DFT results

Compound; Symmetry; Case; Theory; Remark; Result; experimental value
rhombohedral Fe3PO4F3; R3, No. 146; -; PBE+U; -; net magnetic moment 0.00 μB/atom; -
arsenopyrite iron arsenic sulfide; -; (100)-plane biaxial strain: +1%; PBE; doubtful; hole mass (harmonic mean over directions) 1.708 m_e; -
tetragonal ordered Ge0.25Si0.75; P-4m2, No. 115; -; r2SCAN; -; bulk modulus 91 GPa; -
orthorhombic ordered Ca0.5Sr0.5TiO3; Pmm2, No. 25; -; PBEsol; -; mean electron effective mass 0.59 m_e; -
alpha-Ga2O3; R-3c; -; PBEsol; -; mean electron effective mass 0.20 m_e; Ga2O3 (alpha (corundum, rhombohedral), R-3c): electron mass = 0.297 m_e (film, in the basal plane, infrared ellipsometry)
K4PtNiH4; P4/mmm; -3% uniaxial strain along [110], other dimensions held; PBEsol; -; "mean distance to the nearest neighbour 2.062 Å; shortest distance from Ni to its first shell of neighbours 1.564 Å; longest distance from Ni to its first shell of neighbours 1.564 Å"; -
Na3AgS2; Ibam; -0.5% biaxial strain in the (001) plane; PBEsol; -; "hole mass (harmonic mean over directions) 1.254 m_e; energy relative to the unstrained cell 0.265 meV/atom; mean in-plane stress, positive in tension -0.259 GPa"; -
trigonal ordered In0.25Ga0.75Te; P3m1, No. 156; (0001)-plane biaxial strain: +2%; PBE+D3(BJ); -; "energy relative to the unstrained cell 5.208 meV/atom; mean in-plane stress, positive in tension 1.314 GPa"; -
rocksalt rubidium bromide; Fm-3m, No. 225; -; HSE06@PBE; -; computed band gap 5.38 eV; band gap = 7.2 eV (NaCl structure)
tetragonal tantalum nitride; I4_1md, No. 109; (110)-plane biaxial strain: -0.5%; optB88-vdW; -; computed band gap 0.64 eV; unstrained TaN (ε, hexagonal B35): band gap = 0 eV (a metal, no gap)
ZrTa2NbN4; Cmmm; at 3 GPa; PBE; -; volume 11.0 Å³/atom; -
YAlO3; Imma; -; PBEsol; -; "lattice constant a 5.197 Å; lattice constant b 7.416 Å; lattice constant c 5.240 Å; density 5.390 g/cm³; mean distance to the nearest neighbour 1.956 Å; shortest distance from Al to its first shell of neighbours 1.883 Å"; YAlO3 (perovskite, Pnma): density = 5.35 g/cm³ (from unit-cell volume)
tetragonal silver indium molybdate; I-4, No. 82; P = 10 GPa; CHGNet 0.3.0 (machine-learned potential); -; volume 11.7 Å³/atom; -
orthorhombic IrPtSi2; Pmn2_1, No. 31; -0.75% strain applied along the [010] axis; PBEsol; -; "density of states within about 0.2 eV of the Fermi level 0.128 states/eV per atom; energy relative to the unstrained cell 0.989 meV/atom; uniaxial stress, positive in tension -2.920 GPa"; -
tetragonal Ti3W2Al11; P4mm, No. 99; -0.8% strain applied along the [110] axis; PBEsol; -; "density of states within about 0.4 eV of the Fermi level 0.406 states/eV per atom; energy relative to the unstrained cell 0.863 meV/atom; uniaxial stress, positive in tension -2.257 GPa"; -
monoclinic hafnium silicate; P2, No. 3; uniaxial [010] strain of -2.25%, laterally clamped; r2SCAN; -; mean electron effective mass 0.60 m_e; -
orthorhombic ordered Zr0.25Ti0.75O2; C222, No. 21; (100)-plane biaxial strain: +1.2%; PBEsol; -; "energy relative to the unstrained cell 2.001 meV/atom; mean in-plane stress, positive in tension 2.400 GPa"; -
monoclinic ordered LiTa0.5Nb0.5O3; C2, No. 5; uniaxial [010] strain of +1%, laterally clamped; SevenNet-l3i5+D3(BJ) (machine-learned potential); -; "energy relative to the unstrained cell 0.720 meV/atom; uniaxial stress, positive in tension 1.930 GPa"; -
tetragonal ordered HfSn0.5Si0.5O4; I-4m2, No. 119; (001)-plane biaxial strain: +3%; PBEsol; -; volume 12.5 Å³/atom; -
Pd3ZnO4; Pm-3n; -; SevenNet-0 (machine-learned potential); without LO-TO splitting; highest zone-center phonon frequency 480 cm-1; -
AlB5N3P3; Cm; -0.8% biaxial strain in the (001) plane; PBE+D3(BJ); doubtful; hole mass (harmonic mean over directions) 0.425 m_e; -
TiTa2NbC4; Cm; -1.5% biaxial strain in the (010) plane; PBEsol; -; "longest distance from Ti to its first shell of neighbours 2.185 Å; strain normal to the (010) plane 0.917 %"; -
wurtzite zinc oxide; P6_3mc, No. 186; -; PBE; -; computed band gap 0.73 eV; band gap = 3.37 eV (wurtzite)
LiMg14Hf; Amm2; -; r2SCAN; -; formation energy 0.06 eV/atom; -
rocksalt sodium chloride; -; P = 3 GPa; revPBE; -; computed smallest direct gap 5.522 eV; NaCl (rock-salt, Fm-3m) at ambient pressure: band gap = 8.5 eV (approximate)
orthorhombic Ga3AsSb2; Imm2, No. 44; -; PBE; -; volume 27.8 Å³/atom; -
cubic Ba2SbTaO6; Fm-3m, No. 225; -; MACE-MPA-0 (machine-learned potential); -; "shear modulus (Hill average) 50.32 GPa; Young's modulus (Hill average) 134.0 GPa; elastic constant C11 220.0 GPa; elastic constant C12 89.41 GPa; elastic constant C44 42.24 GPa; Poisson's ratio (Hill average) 0.332"; -
orthorhombic ordered Mg0.25Zn0.75O; Amm2, No. 38; +1.5% strain applied along the [001] axis; CHGNet 0.3.0 (machine-learned potential); -; "energy relative to the unstrained cell 0.646 meV/atom; uniaxial stress, positive in tension 1.161 GPa"; -
Ge2SSe; Pmn21; -; LDA; -; mean electron effective mass 0.20 m_e; -
orthorhombic Ta2Nb2VN5; Imm2, No. 44; P = 2 GPa; PET-OMAD-S (machine-learned potential); -; volume 10.1 Å³/atom; -
rhombohedral RbZn2BO3F2; R32, No. 155; -; SevenNet-l3i5 (machine-learned potential); -; lowest optical phonon at the zone centre (negative if imaginary) 37.00 cm⁻¹; -
cubic Ga4C; P-43m, No. 215; -; rev-vdW-DF2; -; lowest optical phonon at the zone centre (negative if imaginary) 37.64 cm⁻¹; -